Simulation summary

1. Sr3CoTa2O9 [No. 5]: r²SCAN maximum spin magnetic moment on a single atom 2.690 μB
2. VSiO4 [No. 109]: GGA-PBEsol maximum spin magnetic moment on a single atom 0.996 μB
3. MoReTe4 [No. 187]: GGA-PBE (remark: doubtful) maximum spin magnetic moment on a single atom 0.442 μB
4. PbMnCl6 [No. 51], on the lattice of PbTiCl6: r²SCAN maximum spin magnetic moment on a single atom 3.822 μB
5. MgP2TiS6 [No. 5], on the lattice of MgP2TiSe6: PBE+D3(BJ) maximum spin magnetic moment on a single atom 1.216 μB
6. NaFeO2 [C2/m], -2% biaxial strain in the (001) plane: r²SCAN maximum spin magnetic moment on a single atom 4.045 μB; vs experimental value: unstrained NaFeO2 (β, Pna21): ordered moment 4.2 μB (for Fe, 290 K)
7. Rb2OsBr6 [Fm-3m]: HSEsol maximum spin magnetic moment on a single atom 1.285 μB
8. Li4RuIrO6 [No. 5]: GGA-PBEsol maximum spin magnetic moment on a single atom 1.288 μB
9. Cs2Tl2MnO4 [No. 11]: PBE+U maximum spin magnetic moment on a single atom 2.980 μB
10. SrNi3Cr4O12 [No. 204]: r²SCAN maximum spin magnetic moment on a single atom 2.250 μB
11. calcite-type FeCO3: HSE maximum spin magnetic moment on a single atom 3.705 μB; vs experimental value: ordered moment 5 μB (calcite type, for Fe, neutron diffraction)
12. Cr3CoS4Br4, nanosheet: HSE maximum spin magnetic moment on a single atom 3.006 μB
13. Fe3NiCr2O8 [No. 12]: r²SCAN maximum spin magnetic moment on a single atom 3.900 μB
14. CdMnTe2 [No. 8], +3% uniaxial strain along [100]: HSE maximum spin magnetic moment on a single atom 4.432 μB
15. Sr3B2Cr3O12 [P-62m]: r²SCAN maximum spin magnetic moment on a single atom 2.230 μB
16. BaInCrO4 [P-6]: PBE+U maximum spin magnetic moment on a single atom 2.980 μB
17. MnZnSe2 [C2/m], -2% biaxial strain in the (001) plane: LDA maximum spin magnetic moment on a single atom 4.437 μB
18. V4Ni2O9F3 [No. 38]: r²SCAN maximum spin magnetic moment on a single atom 1.640 μB
19. MgFeCr4O8 [No. 44], +1.5% uniaxial strain along [100]: GGA-PBE maximum spin magnetic moment on a single atom 3.434 μB, energy relative to the unstrained structure 1.287 meV per atom, uniaxial stress σ (positive in tension) 2.889 GPa
20. TiMnO4 [No. 65]: GGA-PBE maximum spin magnetic moment on a single atom 2.435 μB, G_VRH 100.8 GPa, Young's modulus (Voigt–Reuss–Hill average) 262.6 GPa
21. CoCdO3 [C2/c]: GGA-PBE maximum spin magnetic moment on a single atom 0.905 μB
22. AgAuCoO2 [No. 15]: r²SCAN maximum spin magnetic moment on a single atom 2.610 μB
23. Na2MgNiF7 [No. 74]: r²SCAN maximum spin magnetic moment on a single atom 1.000 μB
24. cubic perovskite SrMnO3: HSE (remark: not the ground state) maximum spin magnetic moment on a single atom 2.757 μB; vs experimental value: ordered moment 2.6 μB (cubic perovskite, for Mn)
25. InCrO3 [Pna21], spins alternating (001) planes: TPSS maximum spin magnetic moment on a single atom 2.748 μB; vs experimental value: InCrO3 (Pnma): ordered moment 2.5 μB (for Cr, at 1.5 K, by neutron diffraction, on a polycrystal)
26. Ti6Mn2BC4 [R-3m]: GGA-PBE maximum spin magnetic moment on a single atom 2.550 μB
27. Cs3CuF5 [P4/mbm], +1.5% uniaxial strain along [110]: GGA-PBE maximum spin magnetic moment on a single atom 0.665 μB, energy relative to the unstrained structure 0.222 meV per atom, uniaxial stress σ (positive in tension) 0.358 GPa
28. EuPbTi2O6 [No. 121]: HSE maximum spin magnetic moment on a single atom 6.691 μB
29. Ni3SeO6 [No. 146]: r²SCAN (remark: not the ground state) maximum spin magnetic moment on a single atom 1.648 μB
30. MnGa4 [No. 229], +2.4% biaxial strain in the (001) plane, other dimensions held: GGA-PBEsol maximum spin magnetic moment on a single atom 1.172 μB, average in-plane stress (σxx + σyy)/2 (tensile > 0) 5.190 GPa; vs experimental value: MnGa4 (Im-3m): ordered moment 0.8 μB (for Mn, at 1.5 K, by neutron powder diffraction, on a polycrystal)
31. Li5CoMn2O8 [No. 5]: r²SCAN maximum spin magnetic moment on a single atom 2.870 μB
32. ZrVO4 [No. 115]: GGA-PBEsol maximum spin magnetic moment on a single atom 1.035 μB